First-principles data

According to PBEsol, trigonal GaAlN₂ (P3m1) (+1% biaxial strain in the (0001) plane) has a lattice constant a of 3.178 Å, a lattice constant c of 5.070 Å, a density of 4.672 g/cm³, a mean distance to the nearest neighbour of 1.916 Å, a shortest distance from Ga to its first shell of neighbours of 1.944 Å and a longest distance from Ga to its first shell of neighbours of 1.963 Å.
At the PBEsol level, Li (Im-3m) (started as bcc) shows a lattice constant a of 3.434 Å, a density of 0.569 g/cm³, a mean distance to the nearest neighbour of 2.974 Å and a shortest distance from Li to another atom of 2.974 Å. In the lab, it shows a = 3.51 Å (298 K) and a density of 533 kg/m³ (β, bcc).
At the PBEsol level, tetragonal MoCu (P4/mmm) shows a lattice constant a of 2.555 Å, a lattice constant c of 4.085 Å, a density of 9.935 g/cm³ and a mean distance to the nearest neighbour of 2.555 Å.
According to PBEsol, sudburyite (PdSb) (+3% biaxial strain in the (0001) plane) has a lattice constant a of 4.210 Å, a lattice constant c of 5.417 Å, a density of 9.114 g/cm³, a mean distance to the nearest neighbour of 2.745 Å, a shortest distance from Sb to its first shell of neighbours of 2.782 Å and a longest distance from Sb to its first shell of neighbours of 2.782 Å. Experimentally, unstrained PdSb (NiAs type, P63/mmc) has a = 4.08 Å. Experimentally, unstrained PdSb (sudburyite, P63/mmc) has a density of 9.41 g/cm³ (calculated from X-ray cell).
According to PBEsol, NaCl (at 6 GPa) has a lattice constant a of 5.311 Å, a density of 2.591 g/cm³, a mean distance to the nearest neighbour of 2.655 Å, a shortest distance from Na to its first shell of neighbours of 2.655 Å, a longest distance from Na to its first shell of neighbours of 2.655 Å and a change in volume of -14.64 %. Experiment gives NaCl (Fm-3m) at ambient pressure a density of 2.18 g/cm³. Experiment gives NaCl (NaCl type, Fm-3m) at ambient pressure a = 5.63 Å (298 K).
According to PBEsol, GaP (at 0.5 GPa) has a lattice constant a of 5.425 Å, a density of 4.189 g/cm³, a mean distance to the nearest neighbour of 2.349 Å, a shortest distance from Ga to its first shell of neighbours of 2.349 Å, a longest distance from Ga to its first shell of neighbours of 2.349 Å and a change in volume of -0.568 %. In experiments on GaP (zinc blende, F-43m) at ambient pressure, the density is 4.1 g/cm³ (direct measurement). In experiments on GaP (zincblende, F-43m) at ambient pressure, a = 5.451 Å (300 K).
According to PBEsol, α-CsCl (Pm-3m) has a lattice constant a of 4.071 Å, a density of 4.143 g/cm³ and a mean distance to the nearest neighbour of 3.526 Å. In the lab, it shows a = 4.123 Å and a density of 3.97 g/cm³ (288 to 298 K).
At the PBEsol level, trigonal GaAlP₂ (P3m1) (-1% uniaxial strain along [0001]) shows a lattice constant a of 3.855 Å, a lattice constant c of 6.270 Å, a density of 3.265 g/cm³, a mean distance to the nearest neighbour of 2.355 Å, a shortest distance from Ga to its first shell of neighbours of 2.353 Å and a longest distance from Ga to its first shell of neighbours of 2.359 Å.
At the PBEsol level, ZnSe shows a lattice constant a of 5.630 Å, a density of 5.371 g/cm³, a mean distance to the nearest neighbour of 2.438 Å, a shortest distance from Se to its first shell of neighbours of 2.438 Å and a longest distance from Se to its first shell of neighbours of 2.438 Å. In experiments on ZnSe (F-43m), a = 5.667 Å (cubic) and the density is 5.261 g/cm³ (zincblende).
According to PBEsol, L12 Ni₃Ge (Pm3̄m) (at 4 GPa) has a lattice constant a of 3.504 Å, a density of 9.596 g/cm³, a mean distance to the nearest neighbour of 2.478 Å, a shortest distance from Ni to its first shell of neighbours of 2.478 Å, a longest distance from Ni to its first shell of neighbours of 2.478 Å and a change in volume of -1.731 %. When Ni3Ge (Pm-3m) at ambient pressure is measured, a = 3.572 Å.
At the PBEsol level, trigonal AgCuSn₂ (P3̄m1) shows a lattice constant a of 4.206 Å, a lattice constant c of 5.308 Å, a density of 8.351 g/cm³ and a mean distance to the nearest neighbour of 2.669 Å.
At the PBEsol level, zinc-blende BeS (F-43m) (at 12 GPa) shows a lattice constant a of 4.689 Å, a density of 2.647 g/cm³, a mean distance to the nearest neighbour of 2.030 Å, a shortest distance from Be to its first shell of neighbours of 2.030 Å, a longest distance from Be to its first shell of neighbours of 2.030 Å and a change in volume of -9.679 %. In experiments on BeS (cubic, F-43m) at ambient pressure, the density is 2.36 g/cm³ (298 K). In experiments on BeS (sphalerite, F-43m) at ambient pressure, a = 4.865 Å (298 K).
According to PBEsol, alpha-Zr (+2.4% uniaxial strain along [11-20]) has a lattice constant a of 3.176 Å, a lattice constant c of 5.086 Å, a density of 6.707 g/cm³, a mean distance to the nearest neighbour of 3.132 Å, a shortest distance from Zr to its first shell of neighbours of 3.132 Å and a longest distance from Zr to its first shell of neighbours of 3.258 Å. In experiments on unstrained Zr (P63/mmc), the density is 6570 kg/m³ (300 K). In experiments on unstrained Zr (α, hP2, P63/mmc), a = 3.231 Å.
At the PBEsol level, tetragonal HfMoSi₄ (P4/mmm) shows a lattice constant a of 3.210 Å, a lattice constant c of 8.408 Å, a density of 7.414 g/cm³ and a mean distance to the nearest neighbour of 2.627 Å.
According to PBEsol, Na (Im-3m) (at 8 GPa) has a lattice constant a of 3.598 Å, a density of 1.639 g/cm³, a mean distance to the nearest neighbour of 3.116 Å, a shortest distance from Na to its first shell of neighbours of 3.116 Å, a longest distance from Na to its first shell of neighbours of 3.116 Å and a change in volume of -36.02 %. Experiment gives Na (bcc, Im-3m) at ambient pressure a = 4.29 Å (298 K). Experiment gives Na (β, bcc, Im-3m) at ambient pressure a density of 0.97 g/cm³ (293 K).
According to PBEsol, rock salt ZrN has a lattice constant a of 4.551 Å, a density of 7.415 g/cm³, a mean distance to the nearest neighbour of 2.276 Å and a mean distance from Zr to its 6 nearest neighbours of 2.276 Å. Experiment gives it a = 4.577 Å (fcc) and a density of 7.349 g/cm³ (NaCl type, X-ray density).
According to PBEsol, chalcopyrite AgGaTe₂ has a lattice constant a of 6.270 Å, a lattice constant c of 12.14 Å, a density of 6.025 g/cm³, a mean distance to the nearest neighbour of 2.663 Å and a mean distance from Ga to its 4 nearest neighbours of 2.638 Å. Measurements on it find a = 6.301, c = 11.96 Å (chalcopyrite, 298 K) and a density of 6.05 g/cm³ (chalcopyrite, X-ray).
According to r2SCAN, body-centered tetragonal Sn (I4/mmm) has a lattice constant a of 3.533 Å, a lattice constant c of 4.346 Å, a density of 7.267 g/cm³, a mean distance to the nearest neighbour of 3.311 Å and a mean distance from Sn to its 12 nearest neighbours of 3.385 Å. Experimentally, Sn (I4/mmm) has a = 3.182, c = 5.831 Å (diffraction). Experimentally, Sn (white, tetragonal, I41/amd) has a density of 7.31 g/cm³ (298 K).
At the PBEsol level, rhombohedral Al4C3 (R-3m) (at 5 GPa) shows a lattice constant a of 3.308 Å, a lattice constant c of 24.74 Å, a density of 3.059 g/cm³, a mean distance to the nearest neighbour of 1.948 Å, a shortest distance from Al to its first shell of neighbours of 1.903 Å and a longest distance from Al to its first shell of neighbours of 2.148 Å. Experiment gives Al4C3 (R-3m) at ambient pressure a = 3.33, c = 24.89 Å (X-ray diffraction). Experiment gives Al4C3 (hexagonal, R-3m) at ambient pressure a density of 2.95 g/cm³ (298 K).
According to PBEsol, tetragonal Sr₂ZnN₂ (I4/mmm) (at 10 GPa) has a lattice constant a of 3.675 Å, a lattice constant c of 12.35 Å, a density of 5.348 g/cm³, a mean distance to the nearest neighbour of 2.057 Å, a shortest distance from Sr to its first shell of neighbours of 2.454 Å and a longest distance from Sr to its first shell of neighbours of 2.602 Å. In the lab, Sr2ZnN2 (I4/mmm) at ambient pressure shows a = 3.857, c = 12.935 Å (diffraction).
According to PBEsol, kotulskite (PdTe) (P6₃/mmc) has a lattice constant a of 4.159 Å, a lattice constant c of 5.613 Å, a density of 9.242 g/cm³, a mean distance to the nearest neighbour of 2.781 Å, a shortest distance from Te to its first shell of neighbours of 2.781 Å and a longest distance from Te to its first shell of neighbours of 2.781 Å. In the lab, PdTe (P63/mmc) shows a = 4.152, c = 5.672 Å (NiAs type, 298 K) and a density of 9.18 g/cm³ (kotulskite, nickeline type).
According to PBEsol, rock salt CsF (at 2 GPa) has a lattice constant a of 5.830 Å, a density of 5.092 g/cm³, a mean distance to the nearest neighbour of 2.915 Å, a shortest distance from F to its first shell of neighbours of 2.915 Å, a longest distance from F to its first shell of neighbours of 2.915 Å and a change in volume of -6.279 %. Measurements on CsF (Fm-3m) at ambient pressure find a density of 4.6 g/cm³. Measurements on CsF (NaCl structure, Fm-3m) at ambient pressure find a = 6.02 Å (293 K).
At the PBEsol level, delafossite CuAlO₂ (R3̄m) (at 8 GPa) shows a lattice constant a of 2.801 Å, a lattice constant c of 16.81 Å, a density of 5.346 g/cm³, a mean distance to the nearest neighbour of 1.848 Å, a shortest distance from Cu to its first shell of neighbours of 1.836 Å and a longest distance from Cu to its first shell of neighbours of 1.836 Å. In the lab, CuAlO2 (delafossite, R-3m) at ambient pressure shows a = 2.858, c = 16.958 Å and a density of 5.06 g/cm³.
According to r2SCAN, tetragonal KNa₂CuO₂ (I4mm) (at 12 GPa) has a lattice constant a of 4.341 Å, a lattice constant c of 8.668 Å, a density of 3.671 g/cm³, a mean distance to the nearest neighbour of 2.042 Å, a shortest distance from O to its first shell of neighbours of 1.753 Å and a longest distance from O to its first shell of neighbours of 1.753 Å.